Computed values

According to DFT-r2SCAN, perovskite LaPdO3 has a total magnetic moment per atom of 0.00 μ_B/atom. At the DD-r2SCANH with spin-orbit coupling level, chalcopyrite ZnSnP2 in I-42d shows a calculated band-gap energy of 1.76 eV. Measurements on it find a band gap of 1.69 eV (295 K, band-to-band photoluminescence). According to DFT-r2SCAN, BaTiF6 (barium hexafluorotitanate) in R-3m has an average volume per atom of 14.3 Å^3/atom. According to DFT-r2SCAN, K8NaAg7Bi8Cl40 in C2 has an electronic dielectric permittivity ε_el (r2SCAN meta-GGA) of 3.30. At the DFT-r2SCAN level, kyanite (Al2SiO5) shows a total magnetic moment per atom of 0.00 μ_B/atom. According to DFT-r2SCAN, WSi in P4/nmm has an average volume per atom of 14.0 Å^3/atom. According to DFT-r2SCAN, the (10-1) surface plane of AgO (silver(II) oxide) in P21/c has a surface energy γ of 1.02 J/m2. At the DFT-r2SCAN level, Nd3BiO6 in Ia-3 shows a formation energy of -3.02 eV atom⁻¹. At the r2SCAN+rVV10 level, Cu2MgSiSe4 in I-4 shows a total magnetic moment per atom of 0.00 μ_B/atom. According to DFT-HSE06, spinel HgAl2S4 has a bulk modulus calculated with the HSE06 hybrid functional of 89 GPa, a shear modulus calculated with the HSE06 hybrid functional of 37 GPa and a HSE06 Young's modulus of 98 GPa. According to DFT-r2SCAN, Na2B2Se7(10-1) surface in C2/c has a surface energy γ of 0.14 J/m2. At the DFT-HSE06 level, tetragonal strontium bismuth tantalate shows an average volume per atom of 13.4 Å^3/atom. As measured, SrBi2Ta2O9 (I4/mmm) has a volume of 13.85 Å³/atom (diffraction). According to DFT-r2SCAN, Ba7Sr8PrO16(10-17) surface in R-3m has a surface energy γ of 0.61 J/m2. At the DFT-r2SCAN level, a neutral oxygen-site vacancy in Sr3Ir2O7 in P2/c (oxygen chemical potential at its upper limit) shows an E_form of 3.25 eV. At the r2SCAN+U level, triclinic CuWO4 in P-1 shows a calculated density of 7.73 g cm⁻³ and an energy relative to the most stable decomposition products of -7 meV per atom. In experiments on CuWO4 (P-1), the density is 7.5 g/cm³ (298 K). At the DFT-r2SCAN level, NaNb2O4 in Pbcm shows a bulk modulus of 105 GPa. According to DFT-r2SCAN, Lu2IrIn(100) surface in Fm-3m has an E_vac − E_F of 3.26 eV. According to r2SCAN+rVV10, Ba3Lu4O9(02-27) surface in R3 has a surface energy γ of 1.26 J/m2. At the DFT-r2SCAN level, ScAsTe in Pnma shows a total (electronic + ionic) dielectric constant ε_0 for screening of a point charge of 34.3. According to r2SCAN+rVV10, LiCuTe in P4/nmm has a modulus of rigidity (G) of 18 GPa and a Young's modulus of 47 GPa. According to BEEF-vdW, on RPBE's structures, the (001) surface plane of Fe2As (diiron arsenide) in P4/nmm has a H adsorption energy (BEEF-vdW) of 0.35 eV, an O adsorption energy (BEEF-vdW) of 1.03 eV and a difference in adsorption energies ΔE_ads(H) − ΔE_ads(O) at the BEEF-vdW level of -0.68 eV. According to spin-polarised G0W0 from HSE06, FeNbTe3 in P21/m (start: HSE06) has an energy of the lowest unoccupied d state relative to the CBM (G0W0 on HSE06) of 0.00 eV. At the DFT-r2SCAN level, Ce2NiAl4Ge2 in I4/mmm shows a modulus of rigidity (G) of 64 GPa and a Young's modulus of 153 GPa. According to DFT-r2SCAN, BeGa2S4 in I-4 has an average volume per atom of 19.2 Å^3/atom. At the DFT-r2SCAN level, ordered Mg0.5Cd0.5Te(01-15) surface in R3m (remark: may be polar) shows a surface energy γ of 0.45 J/m2. According to r2SCAN+U, ZnMnSi2O6 in P21/c has a bulk modulus of 99 GPa. At the r2SCAN+rVV10 level, Nb5V3S20 in Cm shows a formation energy of -1.04 eV atom⁻¹. At the DFT-r2SCAN level, BaCa2RuO5 in Immm shows an average volume per atom of 13.9 Å^3/atom. At the GW (G0W0 from HSE06) level, SiSe (silicon monoselenide) in C2/m (start: HSE06) shows a calculated band-gap energy of 1.00 eV. At the r2SCAN+rVV10 level, HfZrAu2Ga2 in P-6m2 shows a modulus of rigidity (G) of 75 GPa and a Young's modulus of 193 GPa. According to DFT-r2SCAN, interstitial helium in MgMnTi2O6 in R3 has a difference in total cell magnetic moment (with minus without one interstitial He atom) of 0.00 μB. At the DFT-HSE06 level, Cu2HgSnSeS3 in Cm shows a calculated direct band gap of 0.64 eV and a calculated E_g^SOC of 0.63 eV.